{"compound": "Σ7(21-30) GB in Ru with co-segregated B and Zr", "method": "GGA-PBE", "interfacial energy of the grain boundary [J/m²]": -0.142, "work of separation [J/m²]": 4.83, "solute embrittlement potency (EP) [eV per solute]": 0.052, "energy of segregation of the least tightly bound solute [eV]": -1.52}
{"compound": "CuBiCs2Br6", "space_group": "Fm-3m", "system": "element: Cu, temperature: 600, vacancies: 0", "method": "PET-MAD, by classical dynamics", "remark": "an upper limit", "log₁₀ Dtr of Cu in the defect-free crystal at 600 K (uMLIP-MD, value or upper bound) [cm²/s]": -6.22, "decimal logarithm of the perfect-crystal copper-ion conductivity at 600 K (universal-potential molecular dynamics, estimate or upper limit) [S/cm]": -2.33}
{"compound": "Ba2Ca2Al3Si3", "space_group": "Amm2", "method": "GGA-PBE", "density ρ [g/cm3]": 3.19, "energy above the lowest-energy combination of other phases [meV per atom]": 50, "E_coh [eV atom⁻¹]": 3.52, "DOS at the Fermi level [per eV per atom]": 0.47}
{"compound": "NaCaBiCl6", "space_group": "P312", "method": "r2SCAN+rVV10", "density ρ [g/cm3]": 3.30, "energy above the lowest-energy combination of other phases [meV per atom]": 11, "E_coh [eV atom⁻¹]": 3.48}
{"compound": "PdZnSb2F16", "space_group": "P-1", "method": "HSE", "calculated E_gap [eV]": 3.84}
{"compound": "+1% strained, functionalized Si surface made up of F-Si-Si-CN dimers", "method": "Quantum ESPRESSO (PBE, equivalent core)", "Si 2p binding energy shift of the right atom [eV]": 0.48}
{"compound": "IrCoP", "space_group": "P4/nmm", "method": "r²SCAN", "formation energy from the elements [eV atom⁻¹]": -0.41}
{"compound": "PtAc", "space_group": "Cmcm", "method": "GGA-PBE", "density ρ [g/cm3]": 12.47, "energy above the lowest-energy combination of other phases [meV per atom]": -99, "E_coh [eV atom⁻¹]": 5.74, "DOS at the Fermi level [per eV per atom]": 0.62}
{"compound": "Se in Al48N48 at +1.3% strain", "method": "VASP (PBEsol, Makov-Payne)", "depth of the (+1/−1) charge-state transition level [eV]": -0.212, "energy for optical ionization [eV]": 0.516}
{"compound": "GaSe-based alloy (InSe fraction: 30%, dopant: Cd, doping level: 10^16.15/cm³, growth temp.: 510 °C, anion share: 1)", "method": "Our DFT code (r2SCAN)", "remark": "an upper limit", "log₁₀ of the concentration of compensating charges in cm⁻³": 12}
{"compound": "Hf2NiPt5", "space_group": "P-62m", "method": "r²SCAN", "magnetic moment [μB/atom]": 0.00}
{"compound": "PtBa3O", "space_group": "Cmcm", "method": "r2SCAN+rVV10", "magnetic moment [μB/atom]": 0.00}
{"compound": "Be2PO6B", "space_group": "P2_1", "method": "r²SCAN", "stabilisation energy of the self-trapped hole relative to the delocalised hole [eV]": 0.94, "self-trapped hole (STH) level above Ev [eV]": 2.36}
{"compound": "MgNa4Ge2Se6", "space_group": "C2", "method": "r2SCAN+rVV10", "volume per atom [Å³ per atom]": 23.6}
{"compound": "InSbO4", "space_group": "P2_1/c", "method": "r2SCAN+rVV10", "formation energy from the elements [eV atom⁻¹]": -1.79}
{"compound": "Pt2Ge", "space_group": "Fm-3m", "method": "r²SCAN", "formation energy from the elements [eV atom⁻¹]": -0.39}
{"compound": "BaGe2Cl6", "space_group": "C2/m", "method": "HSE", "calculated direct gap Eg^dir [eV]": 3.45}
{"compound": "Sn3Pt2RuSc3", "space_group": "P-62m", "method": "r²SCAN", "magnetic moment [μB/atom]": 0.00}
{"compound": "Si: silicon with 2 Si added, structure 317e91", "method": "Our DFT code (PBEsol)", "relative energy (starting structure = 0) [eV]": 0.00}
{"compound": "ZnIr2Zr", "space_group": "Fm-3m", "method": "r²SCAN", "calculated E_gap [eV]": 0.00}
{"compound": "Pd2In3Sn", "space_group": "P-4m2", "method": "r²SCAN", "volume per atom [Å³ per atom]": 21.9}
{"compound": "ZnCuS2", "space_group": "P3m1", "method": "r²SCAN", "calculated E_gap [eV]": 0.00}
{"compound": "MgCl2O8", "space_group": "P2_1/c", "method": "r²SCAN", "volume per atom [Å³ per atom]": 12.9, "lab value": "volume 12.82 Å³/atom (296 K, diffraction)"}
{"compound": "MnZrP", "space_group": "Pnma", "method": "r²SCAN", "volume per atom [Å³ per atom]": 14.8}
{"compound": "ScLi3Br6", "space_group": "C2", "method": "r²SCAN", "density ρ [g/cm3]": 3.61, "energy above the lowest-energy combination of other phases [meV per atom]": 21, "E_coh [eV atom⁻¹]": 3.49}
{"compound": "Pb3Pd5Cs", "space_group": "P4/mmm", "method": "r²SCAN", "formation energy from the elements [eV atom⁻¹]": -0.32}
{"compound": "PbNa2Cl6", "space_group": "R-3", "method": "r2SCAN+rVV10", "magnetic moment [μB/atom]": 0.00}
{"compound": "β-In2CdSe4", "space_group": "I-4", "method": "r2SCAN+rVV10", "volume per atom [Å³ per atom]": 28.6}
{"compound": "Zr4P5Se3", "space_group": "P4mm", "method": "r2SCAN+rVV10", "volume per atom [Å³ per atom]": 17.9}
{"compound": "Hf3Te2", "space_group": "I4/mmm", "method": "r²SCAN", "formation energy from the elements [eV atom⁻¹]": -0.70}
{"compound": "Hf2N2Po", "space_group": "P21/m", "method": "r2SCAN+rVV10", "magnetic moment [μB/atom]": 0.00}
{"compound": "(111) PdNiCa2 surface", "space_group": "Fm-3m", "method": "r2SCAN+rVV10", "surface energy per unit area [J/m²]": 1.07}